DFT results

CoFeMg6C8 [P-1, No. 2]
functional: PET-OMat-S (machine-learned potential)
volume: 12 Å³ per atom

NiBaO2 [Cmcm, No. 63], biaxially strained by +1.6% in the (100) plane
functional: MACE-MPA-0 (machine-learned potential)
volume: 17 Å³ per atom
expt.: unstrained NiBaO2 (Cmcm): volume 15.58 Å³/atom (diffraction)

V11Ni [Immm]
functional: HSE06
volume: 13 Å³ per atom

BiSbS4 [P1, No. 1]
functional: rev-vdW-DF2
volume: 24 Å³ per atom

CuAg2F4 [Cmce, No. 64]
functional: r2SCAN
volume: 15 Å³ per atom

Y6Si2PTe3 [C2/m, No. 12]
functional: r2SCAN
volume: 27 Å³ per atom

Pb7CdBa2 [P-4m2, No. 115]
functional: r2SCAN
volume: 36 Å³ per atom

Mo3W4 [R-3m, No. 166], biaxially strained by +1.2% in the (0001) plane
functional: PET-MAD-S 1.6 (machine-learned potential)
volume: 16 Å³ per atom